Computed values

## hexagonal FeHf₆Te₂ in P6̄2m, #189
r2SCAN results
remark: the magnetic order is undecided
highest magnetic moment on any atom: 1.21 μB
saturation magnetic polarisation Js: 0.04 T
absolute DOS spin polarization at EF: 9 %
ferromagnetic stabilization energy relative to the lowest competing magnetic order: 8 meV per magnetic atom

## V2O3 in I41/amd
PBE results
highest magnetic moment on any atom: 1.27 μB
saturation magnetic polarisation Js: 0.23 T
ferromagnetic stabilization energy relative to the lowest competing magnetic order: 39.7 meV per magnetic atom
experiment: V2O3 (phase not stated): ordered moment = 1.2 μB (for V, antiferromagnetic phase)

## B2 FeRh in Pm-3m
r2SCAN results
highest magnetic moment on any atom: 3.43 μB
saturation magnetic polarisation Js: 1.92 T
absolute DOS spin polarization at EF: 82 %
ferromagnetic stabilization energy relative to the lowest competing magnetic order: 28 meV per magnetic atom
experiment: ordered moment = 3 μB (CsCl structure, for Fe, neutron scattering), saturation moment per atom = 1.85 μB (CsCl-type, polycrystal, 52.0 at.% Rh; high-temperature ferromagnetic phase, extrapolated to 0 K, magnetization)

## Sr4MnO5 in Pmmm
r2SCAN results
remark: the magnetic order is undecided
highest magnetic moment on any atom: 2.73 μB
saturation magnetic polarisation Js: 0.00 T
absolute DOS spin polarization at EF: 0.0 %

## orthorhombic ReTiO₄ in Cmmm, #65
r2SCAN results
highest magnetic moment on any atom: 1.24 μB
saturation magnetic polarisation Js: 0.00 T
absolute DOS spin polarization at EF: 0.0 %
ferromagnetic stabilization energy relative to the lowest competing magnetic order: -270 meV per magnetic atom

## Pa2TiO6 in C2/c
r2SCAN results
highest magnetic moment on any atom: 0.54 μB
saturation magnetic polarisation Js: 0.21 T
absolute DOS spin polarization at EF: 100 %

## orthorhombic Fe₅O₈H₂ in Imm2, #44
r2SCAN results
highest magnetic moment on any atom: 3.83 μB
saturation magnetic polarisation Js: 1.10 T
absolute DOS spin polarization at EF: 100 %
ferromagnetic stabilization energy relative to the lowest competing magnetic order: -169 meV per magnetic atom

## tetragonal iron tetrapolyvanadate (Fe₂V₄O₁₃) in P4/m, #83
r2SCAN results
highest magnetic moment on any atom: 3.50 μB
saturation magnetic polarisation Js: 0.00 T
ferromagnetic stabilization energy relative to the lowest competing magnetic order: -264 meV per magnetic atom

## monoclinic Mn₂LiF₆ in P2₁/c, #14
PBE results
highest magnetic moment on any atom: 3.71 μB
saturation magnetic polarisation Js: 0.97 T
absolute DOS spin polarization at EF: 100 %
ferromagnetic stabilization energy relative to the lowest competing magnetic order: 0.2 meV per magnetic atom

## monoclinic Mn₃MgLi₂O₆ in C2/m, #12
r2SCAN results
highest magnetic moment on any atom: 4.08 μB
ferromagnetic stabilization energy relative to the lowest competing magnetic order: -57 meV per magnetic atom

## orthorhombic NpNiBaN₃ in Cmcm, #63
r2SCAN results
highest magnetic moment on any atom: 1.25 μB
saturation magnetic polarisation Js: 0.00 T
absolute DOS spin polarization at EF: 100 %

## NaFeO2 in I-42d
r2SCAN+U results
highest magnetic moment on any atom: 3.70 μB
saturation magnetic polarisation Js: 0.00 T
ferromagnetic stabilization energy relative to the lowest competing magnetic order: -281 meV per magnetic atom
experiment: NaFeO2 (R-3m): saturation moment per atom = 1.25 μB (in a saturating field, pulsed-field magnetization to 25 T); NaFeO2 (β, Pna21): ordered moment = 4.2 μB (for Fe, 290 K)

## tetragonal Mn₂LuGe₂ in I4/mmm, #139
PBE results
highest magnetic moment on any atom: 2.11 μB
saturation magnetic polarisation Js: 0.00 T
absolute DOS spin polarization at EF: 0.0 %
ferromagnetic stabilization energy relative to the lowest competing magnetic order: -17 meV per magnetic atom
experiment: ordered moment = 2.32 μB (polycrystal, for Mn, 2 K, neutron powder diffraction)

## VWCl5 in Cm
r2SCAN+U results
highest magnetic moment on any atom: 2.44 μB
saturation magnetic polarisation Js: 0.00 T
ferromagnetic stabilization energy relative to the lowest competing magnetic order: -34 meV per magnetic atom

## cubic AlGd₂Li in Fm3̄m, #225
r2SCAN results
highest magnetic moment on any atom: 7.37 μB
saturation magnetic polarisation Js: 0.00 T
absolute DOS spin polarization at EF: 0.0 %
ferromagnetic stabilization energy relative to the lowest competing magnetic order: -25 meV per magnetic atom

## monoclinic Fe₄Ac₃LaO₁₂ in C2/m, #12
r2SCAN+U results
highest magnetic moment on any atom: 3.91 μB
saturation magnetic polarisation Js: 0.00 T
ferromagnetic stabilization energy relative to the lowest competing magnetic order: -265 meV per magnetic atom

## cubic Co₂TiSc₃ in Fd3̄m, #227
r2SCAN results
highest magnetic moment on any atom: 0.85 μB
saturation magnetic polarisation Js: 0.00 T
absolute DOS spin polarization at EF: 0.0 %

## LiNiWCl6 in P2221
r2SCAN+U+rVV10 results
highest magnetic moment on any atom: 1.79 μB
saturation magnetic polarisation Js: 0.00 T
ferromagnetic stabilization energy relative to the lowest competing magnetic order: -172 meV per magnetic atom

## hexagonal VMnRbO₄ in P6₃, #173
r2SCAN+U results
highest magnetic moment on any atom: 3.96 μB
saturation magnetic polarisation Js: 0.00 T
ferromagnetic stabilization energy relative to the lowest competing magnetic order: -7 meV per magnetic atom

## FeAsO4 in I41md
r2SCANh results
highest magnetic moment on any atom: 3.94 μB
saturation magnetic polarisation Js: 0.00 T
ferromagnetic stabilization energy relative to the lowest competing magnetic order: -96 meV per magnetic atom
experiment: FeAsO4 (P21/c): ordered moment = 4.01 μB (for Fe, 4.2 K, time-of-flight neutron powder diffraction)

## monoclinic CuAgF₄ in P2₁/c, #14
r2SCAN results
highest magnetic moment on any atom: 0.68 μB
saturation magnetic polarisation Js: 0.00 T
ferromagnetic stabilization energy relative to the lowest competing magnetic order: -30 meV per magnetic atom

## orthorhombic Mn₃Sr₄O₉ in Immm, #71
r2SCAN+U results
remark: the magnetic order is undecided
highest magnetic moment on any atom: 3.43 μB
saturation magnetic polarisation Js: 0.00 T
absolute DOS spin polarization at EF: 0.0 %
ferromagnetic stabilization energy relative to the lowest competing magnetic order: -6 meV per magnetic atom

## cubic FeBa₂SbO₆ in Fm3̄m, #225
HSE06 results
highest magnetic moment on any atom: 4.06 μB
saturation magnetic polarisation Js: 0.00 T
ferromagnetic stabilization energy relative to the lowest competing magnetic order: -39 meV per magnetic atom

## Fe8P in R-3
PBE results
highest magnetic moment on any atom: 2.24 μB
saturation magnetic polarisation Js: 2.02 T
absolute DOS spin polarization at EF: 3 %
ferromagnetic stabilization energy relative to the lowest competing magnetic order: 118 meV per magnetic atom